NiCu5 in P-3m1 by DFT (PBEsol) → unit-cell edge length a 2.507 Å, unit cell dimension c 12.28 Å, calculated density 9.348 g/cm³, avg. NN distance r<sub>NN</sub> 2.493 Å
ZrHf<sub>4</sub>S<sub>2</sub>Se<sub>8</sub> in P-3m1, P = 3 GPa by PET-OMAD-S+D3(BJ) (machine-learned potential) → volume per atom 20.8 Å^3/atom
NiNbO2S2 in Pm, at 8 GPa by DFT (PBEsol) → calculated band gap 0.00 eV
C in Fd-3m by DFT (PBE) → volume per atom 5.7 Å^3/atom; vs experiment: volume = 5.67 Å³/atom (323 K, diffraction)
VNiNaO<sub>4</sub> in Cmcm by PBE+U → maximum local spin moment 1.800 μB
NbTiCa<sub>2</sub>O<sub>6</sub> in P4/mmm by MACE-MPA-0 (machine-learned potential) → volume per atom 12.5 Å^3/atom
ordered Hf<sub>0.25</sub>Zr<sub>0.75</sub>O<sub>2</sub> in Amm2, under biaxial strain of +0.75% in the (001) plane by DFT (PBE) → first-shell Hf bond distance (max.) 2.074 Å, out-of-plane strain ε<sub>⊥</sub> for the (001) orientation -0.296 %
wurtzite InN in P63mc by PET-OMat-S+D3(BJ) (machine-learned potential) (remark: without LO-TO splitting) → highest optical phonon frequency at Γ 556 cm-1; vs experiment: InN (F-43m): highest zone-centre phonon = 457 cm⁻¹ (film, Raman scattering)
SrBaTi2O6 in P4/mmm by DFT (PBEsol) → calculated density 5.696 g/cm³, avg. NN distance r<sub>NN</sub> 2.117 Å, unit-cell edge length a 3.931 Å, unit cell dimension c 7.859 Å, average Ba-site bond length (12 nearest neighbors) 2.808 Å
K<sub>4</sub>PI in R-3m by r2SCAN meta-GGA → min. optical phonon freq. at Γ (imag. as negative) 42.99 cm-1
CrTaO4 in Cmmm, -3% biaxial strain in the (001) plane by MACE-MPA-0 (machine-learned potential) → energy relative to the unstrained structure 25.32 meV per atom, mean biaxial stress (tension positive) -12.44 GPa
AuBaAs in P6<sub>3</sub>/mmc by DFT (PBEsol) → calculated density 8.439 g/cm³, avg. NN distance r<sub>NN</sub> 2.899 Å, unit-cell edge length a 4.536 Å, unit cell dimension c 9.038 Å, average Au-site bond length (3 nearest neighbors) 2.619 Å; vs experiment: a = 4.535, c = 9.027 Å (diffraction)
Te<sub>2</sub>V<sub>2</sub>O<sub>9</sub> in Fdd2, under biaxial strain of -1.5% in the (001) plane by DFT (PBEsol) → energy relative to the unstrained structure 1.747 meV per atom, mean biaxial stress (tension positive) -1.158 GPa
InSc2N3 in I4/mmm by DFT (PBE) → volume per atom 12.1 Å^3/atom
BC<sub>2</sub>N in P222<sub>1</sub>, +2% strain along the [001] axis, no transverse cell relaxation by DFT (PBEsol) → low-frequency dielectric constant 6.8
CSi7 in Pm by DFT (PBE) → calculated density 2.482 g/cm³, avg. NN distance r<sub>NN</sub> 2.165 Å, unit-cell edge length a 7.382 Å, lattice parameter b 3.664 Å, unit cell dimension c 10.95 Å, β angle of the conventional unit cell 109.5 °
SnMgS<sub>2</sub>, two-dimensional structure, +1% uniaxial strain along the shortest lattice vector by r2SCAN meta-GGA (remark: doubtful) → ionization energy 6.32 eV
VTaCN in R3m by PET-MAD-S 1.6 (machine-learned potential) → volume per atom 10.0 Å^3/atom
ordered Al<sub>0.5</sub>In<sub>0.5</sub>N in P-4m2 by revPBE → min. optical phonon freq. at Γ (imag. as negative) 194.6 cm-1
PtPdGeSi in Pm by r2SCAN meta-GGA → electronic DOS in a window of about ±0.4 eV centered on the Fermi energy 0.245 states/eV per atom
ordered Hg<sub>0.5</sub>Zn<sub>0.5</sub>Se in P3m1, under biaxial strain of +0.8% in the (10-10) plane by MACE-MPA-0 (machine-learned potential) → volume per atom 27.4 Å^3/atom
hexagonal GeSb<sub>2</sub>Te<sub>4</sub> by DFT (PBEsol) → electronic DOS in a window of about ±0.2 eV centered on the Fermi energy 0.307 states/eV per atom
TiHfSe<sub>2</sub>Te<sub>2</sub>, two-dimensional structure by DFT (PBE) → ΔH<sub>f</sub> -0.97 eV/atom
AlGa<sub>5</sub>P<sub>5</sub>As in Cm, P = 1 GPa by r2SCAN+rVV10 (remark: doubtful) → electron effective mass m* 0.26 m_0
ordered Si<sub>0.5</sub>Ge<sub>0.5</sub> in Imm2, uniaxial [100] strain of +0.8% by GFN1-xTB (tight binding) → volume per atom 23.2 Å^3/atom
NiSi2 in Fm-3m, +1% uniaxial strain along [111] by DFT (PBEsol) → volume per atom 13.2 Å^3/atom; vs experiment: unstrained NiSi2 (Fm-3m): volume = 13.17 Å³/atom (diffraction)
Zn<sub>6</sub>S<sub>3</sub>SeTe<sub>2</sub> in Pmm2 by DFT (PBEsol) → direction-averaged hole mass m<sub>h</sub> (harmonic mean) 0.249 m_0
Zn<sub>3</sub>HgSeTe<sub>3</sub> in P3m1, P = 3 GPa by r2SCAN meta-GGA → calculated E<sub>g</sub> (direct) 0.427 eV
AlGaSc<sub>2</sub>O<sub>6</sub> in Cm, P = 2.5 GPa by DFT (PBE) → volume per atom 11.1 Å^3/atom
InBiSe<sub>3</sub>, two-dimensional structure, strained +1.5% along both in-plane axes by TPSS (remark: doubtful) → ionization energy 5.88 eV
SnC<sub>5</sub> in P3m1 by PET-MAD-S 1.6 (machine-learned potential) → volume per atom 9.0 Å^3/atom
NbMoN2 in P-3m1, at 5 GPa by DFT-LDA → calculated band gap 0.00 eV